Formula & Space group & Case & measured & Functional & Result \\
\hline
TiFe4B8 & Immm & - & - & r²SCAN & magnetic moment per atom 0.00 μ_B/atom \\
cubic nickel diarsenide & - & - & - & r²SCAN & magnetic moment per atom 0.00 μ_B/atom \\
cubic Na3SbSe4 & I-43m & - & - & GGA-PBE & heat of formation -0.73 eV atom⁻¹ \\
CaAg2ZrF8 & I-4 & - & - & r²SCAN & atomic volume 14.0 Å^3/atom \\
KNa3HgTe3 & Pmm2 & - & - & r²SCAN & heat of formation -0.88 eV atom⁻¹ \\
gamma-iron oxyhydroxide & Cmc2_1 & - & volume = 9.31 Å³/atom (diffraction) & r²SCAN & atomic volume 9.2 Å^3/atom \\
hexagonal MnPtGa & - & double counting: fixed, kelvin: 600 & - & PBEsol+DMFT at 600 K with a fixed double counting & spectral weight on magnetic ions normalised to the total at the poorer edge of the DMFT energy gap, assigned 0 if there is no gap or a broad band sets it 0.0 % \\
CeRhAl4Si2 & P4/mmm & - & - & GGA-PBE & magnetic moment per atom 0.00 μ_B/atom \\
cubic RbNiF3 & Pm-3m & - & RbNiF3 (P63/mmc): saturation magnetisation = 0.125 T & GGA-PBE & highest magnetic moment on any atom 1.57 μB; J_s 0.00 T; energy change from FM to the most stable non-FM ordering -169 meV per magnetic atom \\
Li4Mn2As3 & I4/mmm & - & - & GGA-PBE & calculated E_g 0.00 eV \\
CaFe4B4 & P42/n & - & - & r²SCAN & mass per unit volume 5.35 g/cm³; energy relative to competing phases 37 meV/atom; cohesion energy 5.31 eV atom⁻¹; density of states at the Fermi energy 0.15 per eV per atom \\
BiRhSe & P2_13 & - & - & r²SCAN & calculated minimum direct energy gap 0.79 eV \\
HfMoO4(TeO3) & P-1 & - & - & r2SCAN+D4 & heat of formation -2.32 eV atom⁻¹ \\
NpFe4P12 & Im-3 & - & - & r²SCAN & heat of formation -0.57 eV atom⁻¹ \\
KAuF4 & I4/mcm & - & - & GGA-PBE & heat of formation -1.81 eV atom⁻¹ \\
Cs2MnF4 & I4/mmm & - & - & HSE & HSE06 band gap reduction on ferromagnetic spin alignment 0.73 eV; E_g (HSE06, FM) 4.49 eV \\